## Sr₃MnTa₂O₉ [P3̄m1]
r²SCAN+U+rVV10 results
volume: 13.2 Å³ per atom

## LiCl [P6₃mc]
r²SCAN+rVV10 results
volume: 20.1 Å³ per atom
measured: LiCl (Fm-3m): volume 17.00 Å³/atom (diffraction)

## ordered Mg₀.₈Cd₀.₂S [I4̄m2]
r²SCANh results
volume: 23.1 Å³ per atom

## BaFe₂O₄ [Pc]
r²SCAN+U results
computed band gap: 3.49 eV

## LuOCl [R-3m]
rev-vdW-DF2 results
energy of formation: -3.23 eV per atom
measured: formation enthalpy -976.9 kJ/mol, or -3.375 eV/atom (powder, average of published experimental values)

## YCu₇O₁₂ [Im3̄]
r2SCAN results
largest atomic moment: 0.76 μB
magnetisation: 0.00 T
lead of parallel spins over the best other order: -101 meV per magnetic atom

## rocksalt CeP
r2SCAN results
volume: 26.0 Å³ per atom
measured: volume 25.63 Å³/atom (diffraction)

## Cs2MgH4 [I4/mmm]
G0W0 with the Bethe-Salpeter equation (from r²SCAN) results
remark: estimated for the indirect exciton, with the direct one at 4.86 eV
computed optical gap by G0W0 and the Bethe-Salpeter equation: 4.61 eV

## CsRb2Bi [P63mc]
r²SCAN+rVV10 results
net moment: 0.00 μB per atom

## YFeCoSi₂ [P4/nmm]
r2SCAN results
energy of formation: -0.66 eV per atom

## V5N4 [I4/m]
r2SCAN results
largest atomic moment: 0.94 μB
magnetisation: 0.00 T
size of the spin polarisation at Fermi level: 0.0 %
lead of parallel spins over the best other order: -23 meV per magnetic atom

## FeTe [Cmme]
r²SCAN+rVV10 results
energy of formation: -0.10 eV per atom

## FeMoO₄ [I4₁/a]
r2SCAN results
largest atomic moment: 3.50 μB
magnetisation: 0.00 T
lead of parallel spins over the best other order: -7 meV per magnetic atom

## Mn₄TiO₆ [I4̄]
r²SCAN+U results
energy of formation: -2.19 eV per atom

## Fe₂OBr₄ [C2/m], transition: Néel
r²SCAN+U+rVV10 fit to orders results
Curie-Weiss temperature by the fit to orders: -840 K

## NaAg2SbS4 [I222]
HSE06 results
computed least direct gap: 1.38 eV

## Y2NbBe4S [R-3m]
r2SCAN results
net moment: 0.00 μB per atom

## CsCuTiSe₃ [Cmcm]
r2SCAN results
volume: 25.4 Å³ per atom

## CoF₃ [I4₁/amd]
r²SCAN+U results
net moment: 0.00 μB per atom

## Ba₄NBr₄F [I222]
r2SCAN results
volume: 32.6 Å³ per atom

## CrTiO₄ [Pmn2₁]
r²SCAN+U results
remark: the magnetic order is undecided
largest atomic moment: 1.85 μB
magnetisation: 0.36 T
size of the spin polarisation at Fermi level: 100 %
lead of parallel spins over the best other order: 0.0 meV per magnetic atom

## Bi₃O₃(OH)F₂ [P1], non-spin-polarized
r2SCAN results
density: 8.33 g/cm³
cohesive energy: 3.81 eV/atom

## Rb₂Mg₂AsP [P4mm]
the Wannier-Mott model (on r²SCAN's masses and permittivity) results
computed binding energy of the exciton that the optical gap counts: 0.06 eV

## Cs3MnBr5 [Cmcm]
r2SCAN results
computed band gap: 3.14 eV